First-principles data

Q: What does r²SCAN+D3(BJ)-ATM give for the F_N defect (site 1 of 2) in Hf3CN2 [C2/c] (1 in 12)?
A: The average DOS within approximately ±0.4 eV of the Fermi level is 0.239 states/eV per atom.

Task: estimate the SevenNet-0 (machine-learned potential) result for CoNiSi2 [Pmc21].
Answer: ΔEf -0.6 eV/atom

Q: What does GGA-PBE give for the C_N defect (site 2 of 4) in In3GaN4 [P3m1] (25% C)?
A: The a-axis length is 3.476 Å, the unit cell dimension c is 11.68 Å, the doped-site bond distance d_avg, averaged over the 4 nearest neighbours is 2.223 Å and the ΔV/V (per-atom volumes) is 1.616 %.

Q: What does PBE0@PBE give for the (11-20) surface of RbLaCl4 [R-3m] (10.2 Å film) (remark: doubtful)?
A: The computed bandgap energy is 8.3 eV.

Q: What does MACE-MPA-0 (machine-learned potential) give for ferroelectric orthorhombic HfO2?
A: The volume is 11 Å³/atom.
Measurements on HfO2 (P21/c) find a volume of 11.53 Å³/atom (diffraction).

Q: What does GGA-PBE give for KNaMn2Fe2As4 [Cmm2]?
A: The average DOS within approximately ±0.4 eV of the Fermi level is 0.629 states/eV per atom, the spin polarization P close to the Fermi level is -27.22 % and the highest spin moment of any atom is 1.892 μ_B.

Q: What does GGA-PBE give for the (010) surface of Mg2SnO4 [Pbam] (4.9 Å film)?
A: The ionization energy is 6.3 eV.

Task: estimate the GGA-PBEsol result for a slab cut parallel to the (111) plane of Au (about 12 Å thick, with Pd for the outermost Au).
Answer: work function 5.4 eV

Q: What does MACE-MPA-0 (machine-learned potential) give for HfCoNiSi2 [C2/m]?
A: The ΔEf is -0.8 eV/atom.

Q: What does GGA-PBEsol give for AuCu3Sn4 [P-3m1]?
A: The volume is 19 Å³/atom.

Task: estimate the GGA-PBE result for Sn substituting for Al (site 2 of 3) in GaAl3O6 [R3] (16.7% Sn).
Answer: computed maximum bandgap in the neighbourhood of the Fermi energy 2.428 eV and computed E_gap (HOMO-LUMO) 0.000 eV
As measured, GaAl3O6 (alloy, R-3c) has a band gap of 7.88 eV (film, XPS energy-loss onset).

Q: What does LDA give for the (110) surface of RuRhAl2 [P4/mmm] (8.4 Å film)?
A: The average DOS within approximately ±0.2 eV of the Fermi level is 0.652 states/eV per atom.

Task: estimate the PET-OMat-S (machine-learned potential) result for SiGe7 [P-43m].
Answer: bulk modulus K 58 GPa

Q: What does GGA-PBEsol give for a neutral In-on-Ga antisite (site 3 of 3) in In2Ga3As5 [Cm] (40-atom cell, from the pure elements)?
A: The E_f is 0.2 eV.

Q: What does HSE03 give for the Si_As defect (site 3 of 3) in a sheet of Ge2AsP (16.7% Si) (remark: doubtful)?
A: The computed maximum bandgap in the neighbourhood of the Fermi energy is 0.942 eV.

Task: estimate the GGA-PBE result for an InGa2As3(110) slab [Cmc21] (8.0 Å film).
Answer: ionization energy 5.1 eV